* Pt2Si [I4/mmm], at 2 GPa: PET-OMat-S (machine-learned potential) mean atomic volume 16 Å³ per atom [lab value: Pt2Si (I4/mmm) at ambient pressure: volume = 15.49 Å³/atom (diffraction)]
* GaBP2 [P3m1], +1% biaxial strain in the (0001) plane: PBEsol mean atomic volume 16 Å³ per atom
* In3N2P [No. 156]: PET-OMAD-S (machine-learned potential) mean atomic volume 18 Å³ per atom
* hcp metallic silver: PBEsol mean atomic volume 17 Å³ per atom [lab value: volume = 17.81 Å³/atom (diffraction)]
* rhombohedral Al4C3 [R-3m], at 4 GPa: LDA mean atomic volume 11 Å³ per atom [lab value: Al4C3 (R-3m) at ambient pressure: volume = 11.42 Å³/atom (diffraction)]
* ZrMo3N4 [No. 187]: r2SCAN mean atomic volume 10 Å³ per atom
* zinc-blende boron monophosphide [No. 216], under 10 GPa: r2SCAN mean atomic volume 11 Å³ per atom [lab value: BP (F-43m) at ambient pressure: volume = 11.68 Å³/atom (diffraction)]
* zinc-blende carborundum, uniaxial strain ε = +2% along [001]: PET-OMAD-S (machine-learned potential) mean atomic volume 10 Å³ per atom [lab value: unstrained SiC (F-43m): volume = 10.35 Å³/atom (diffraction)]
* RbNa3Br4 [Pm-3m]: PET-OMAD-S (machine-learned potential) mean atomic volume 31 Å³ per atom
* MoHfSi [No. 156]: r2SCAN mean atomic volume 18 Å³ per atom
* KAsF6 [R-3m]: MACE-MPA-0 (machine-learned potential) mean atomic volume 16 Å³ per atom [lab value: volume = 14.11 Å³/atom (diffraction)]
* wurtzite cadmium monosulfide [No. 186]: PET-MAD-S 1.6 (machine-learned potential) mean atomic volume 25 Å³ per atom [lab value: volume = 25.12 Å³/atom (diffraction)]
* cubic zirconium(IV) carbide: PBE mean atomic volume 13 Å³ per atom [lab value: volume = 12.98 Å³/atom (298 K, diffraction)]
* MoNb3N4 [No. 187]: AM05 mean atomic volume 10 Å³ per atom
* beta1-trinickel silicide, uniaxial strain ε = +0.8% along [111]: PBE mean atomic volume 11 Å³ per atom
* AlIn2N3 [No. 156]: LDA mean atomic volume 14 Å³ per atom
* Pt [Fm-3m], +3% uniaxial strain along [110]: AM05+SOC mean atomic volume 15 Å³ per atom [lab value: unstrained Pt (Fm-3m): volume = 15.09 Å³/atom (diffraction)]
* GaB2N2P [I-4m2], +1.2% biaxial strain in the (001) plane: MACE-MPA-0 (machine-learned potential) mean atomic volume 10 Å³ per atom
* hexagonal niobium diboride: PBEsol mean atomic volume 9 Å³ per atom
* w-boron nitride [No. 186], ε_biax = +1% in the (10-10) plane: PET-OMat-S (machine-learned potential) mean atomic volume 6 Å³ per atom [lab value: unstrained BN (F-43m): volume = 5.91 Å³/atom (diffraction)]
* ordered Ga0.25Al0.75Sb0.5As0.5 [No. 115]: PET-OMat-S (machine-learned potential) mean atomic volume 27 Å³ per atom
* rock-salt TiN [Fm-3m]: PBE mean atomic volume 10 Å³ per atom [lab value: volume = 9.51 Å³/atom (diffraction)]
* rock-salt calcium monoselenide, under 1.5 GPa: MACE-MPA-0 (machine-learned potential) mean atomic volume 26 Å³ per atom
* AgAlS2 [P3m1], +1.5% uniaxial strain along [0001]: MACE-MPA-0 (machine-learned potential) mean atomic volume 19 Å³ per atom [lab value: unstrained AgAlS2 (P3m1): volume = 18.14 Å³/atom (diffraction)]